LuTiGe (P4/nmm): calculated and measured properties

Lattice constant c
- calculated, DFT (PBEsol): 7.42 Å
- calculated, DFT (r2SCAN): 7.466 Å
- experiment: 7.446 Å (powder X-ray diffraction)
- experiment: 7.423 Å (powder X-ray diffraction)

Lattice constant a
- calculated, DFT (PBEsol): 3.953 Å
- calculated, DFT (r2SCAN): 3.991 Å
- experiment: 3.992 Å (powder X-ray diffraction)
- experiment: 3.973 Å (powder X-ray diffraction)